Computed values

r²SCAN+rVV10 predicts that Bi3SbS2Se4 (space group Cm) has a calculated band gap of 0.5 eV. GGA-PBE predicts that γ-ZrH (space group P42/mmc) has a calculated band gap of 0.0 eV. rev-vdW-DF2 gives a sheet of boron nitride (space group Fmm2) (2-layer slab) a calculated band gap of 4.1 eV. Measurements on BN (hexagonal, P63/mmc) find a band gap of 5.9 eV (monolayer, 298 K, approximate value). DFT-LDA gives a sheet of Sn₃SiS₈ (space group C2/m) (2-layer slab) a calculated band gap of 1.0 eV. GGA-PBEsol gives the (1 0 0) surface of PbSn (space group Pmma) (4.7 Å thick film) a calculated band gap of 0.0 eV. r²SCAN gives NiAs-type PtSn (space group P6₃/mmc) a calculated band gap of 0.0 eV. Measurements on PtSn (P63/mmc) find a band gap of 0 eV (B8_1, a metal, no gap). HSE06@PBE gives a sheet of SnGeSe4 a calculated band gap of 0.8 eV. GGA-PBEsol predicts that the (1 0 0) surface of Te₂Se (space group C2) (10.8 Å thick film) has a calculated band gap of 0.6 eV. GGA-PBEsol gives the (100) surface of BaPbSn2O6 (space group I-42m) (11.7 Å film) a calculated band gap of 0.8 eV. HSEsol gives the (112̄0) surface of Mg₃O₂Se (space group P3̄m1) (9.9 Å thick film) a calculated band gap of 0.6 eV. r²SCAN gives a sheet of epsilon-InSe (space group P-6m2) (1 layer) a calculated band gap of 2.1 eV. Experiment gives InSe (P-6m2) an optical gap of 1.9 eV (film, 2 layers, 300 K, photoluminescence). PBE0@PBE predicts that Mg2PBr (space group R3m) has a calculated band gap of 1.8 eV.